First-principles data

trigonal HfS3TeZr [P3m1, No. 156], (0001)-plane biaxial strain: +0.5%; rVV10; volume: 25.4 Å³/atom
cubic LiNiScSi [F-43m, No. 216], (001)-plane biaxial strain: -1.2%; rev-vdW-DF2; volume: 13.0 Å³/atom
pyrite-type germanium oxide; MS1; volume: 8.7 Å³/atom; vs observed: GeO2 (P42/mnm): volume 9.23 Å³/atom (diffraction)
trigonal platinum monoboride [P-3m1, No. 164]; DFT (PBEsol); volume: 11.4 Å³/atom; vs observed: PtB (P63/mmc): volume 9.91 Å³/atom (diffraction)
orthorhombic Pd2Ta [Immm, No. 71]; r2SCAN+SOC; volume: 15.5 Å³/atom; vs observed: volume 15.36 Å³/atom (diffraction)
hexagonal Ga3NiSc3Si2 [P-62m, No. 189]; WC; volume: 15.9 Å³/atom
monoclinic Cl6MgZn2 [C2/m, No. 12]; HSE06+D3(BJ); volume: 21.0 Å³/atom
chalcopyrite copper aluminium diselenide; r2SCAN+D3(BJ)-ATM; volume: 21.4 Å³/atom; vs observed: volume 21.54 Å³/atom (diffraction)
MoRu2Al [P4/mmm]; SCAN+rVV10; volume: 13.7 Å³/atom
Ga5B2As4Sb3 [R3m]; SevenNet-l3i5 (machine-learned potential); volume: 22.9 Å³/atom
monoclinic CaFeO8S2 [C2/m, No. 12]; DFT (PBEsol); volume: 12.5 Å³/atom
orthorhombic Pb6S2Se3Te [Amm2, No. 38]; optB86b-vdW; volume: 29.1 Å³/atom